1. trigonal Sn3Se2Te4 in P-3m1, No. 164: HSE03 calculated band gap 0.0 eV
2. rock-salt BaO in Fm-3m, No. 225, -0.5% biaxial strain in the (001) plane: HSE06 hybrid DFT calculated band gap 3.2 eV; vs measured: unstrained BaO (rocksalt, Fm-3m): band gap = 4.0 eV
3. hexagonal LaCu2Ni3 in P6/mmm, No. 191: HSE06 hybrid DFT calculated band gap 0.0 eV; vs measured: band gap = 0 eV (Haucke compound, a metal, no gap)
4. AgPd in I41/amd: LAK calculated band gap 0.0 eV
5. hexagonal GeC in P-6m2, No. 187, -3% biaxial strain in the (0001) plane, other dimensions held: HSEsol calculated band gap 1.0 eV
6. wurtzite BeTe: HSE06 hybrid DFT calculated band gap 2.9 eV; vs measured: BeTe (F-43m): band gap = 2.8 eV (indirect)
7. rhombohedral CdYAsSe in R3m, No. 160: HISS+SOC calculated band gap 2.0 eV
8. Mg2HfS3O in Cm: TM calculated band gap 2.4 eV
9. tetragonal La2Ni4ZnGe3 in P-4m2, No. 115: AM05 calculated band gap 0.0 eV
10. LiO in P42/mnm, +1.6% uniaxial strain along [100]: HSE06 hybrid DFT calculated band gap 5.5 eV; vs measured: unstrained LiO (P63/mmc): optical gap = 3.0 eV (powder, 295 K, UV/Vis diffuse reflectance)
11. roquesite (CuInS2): HSE06 hybrid DFT calculated band gap 1.2 eV; vs measured: band gap = 1.53 eV (bulk)
12. orthorhombic PH2F3 in Cmcm, No. 63: RS-DDH calculated band gap 11.7 eV
13. monoclinic CaTa2O6 in C2/m, No. 12: GW (G0W0 from r2SCAN) calculated band gap 6.4 eV; vs measured: CaTa2O6 (phase not stated): band gap = 4.0 eV
14. Pb2Sn3HgS6 in Cm: r2SCAN meta-GGA calculated band gap 0.8 eV
15. orthorhombic Cs2Ag2HfS4 in C222, No. 21: HSE06 hybrid DFT calculated band gap 3.0 eV
16. In2Se in Cmcm: HSE06 hybrid DFT calculated band gap 0.0 eV
17. hexagonal Zr3CuGa5 in P-62m, No. 189: LAK calculated band gap 0.0 eV
18. hexagonal BaPd2Al in P6_3/mmc, No. 194: mBEEF calculated band gap 0.0 eV
19. MgHgS2 in R3m: DFT-LDA calculated band gap 0.7 eV
20. monoclinic KRbLaYTe3S in Pm, No. 6: HSE06 hybrid DFT calculated band gap 2.2 eV
21. monoclinic Ga2AsSb in Cm, No. 8: DFT-LDA calculated band gap 0.0 eV; vs measured: GaAs0.5Sb0.5 (alloy, F-43m): band gap = 0.81 eV
22. NiAs-type CrSe: GGA-PBEsol (remark: not the ground state) calculated band gap 0.0 eV
23. trigonal KNaAg2Te2 in P-3m1, No. 164: GGA-PBEsol calculated band gap 0.4 eV
24. orthorhombic TiGaSi in Cmcm, No. 63, +2.4% biaxial strain in the (001) plane: HSE06 hybrid DFT calculated band gap 0.0 eV
25. monoclinic Ag2SiSe3 in P2_1/c, No. 14, -2.4% uniaxial strain along [010]: r2SCAN50 calculated band gap 4.4 eV
26. monoclinic Al2Ga2TeSe2S in Pm, No. 6: HSE06+D3(BJ) calculated band gap 1.6 eV
27. tetragonal YPt2Cu in P4/mmm, No. 123: DFT-LDA calculated band gap 0.0 eV
28. trigonal SnGe7C4 in P3m1, No. 156, -0.5% uniaxial strain along [11-20]: HSE06 hybrid DFT calculated band gap 0.0 eV
29. TiZrSeTe3 in P3m1: GGA-PBEsol calculated band gap 0.0 eV
30. MgZnGa in I4mm: WC calculated band gap 0.0 eV
31. TiRuAuSn in I-4m2: HSE06 hybrid DFT calculated band gap 0.0 eV
32. CrN in P-6m2, on the lattice of MoN: HSE06 hybrid DFT calculated band gap 0.0 eV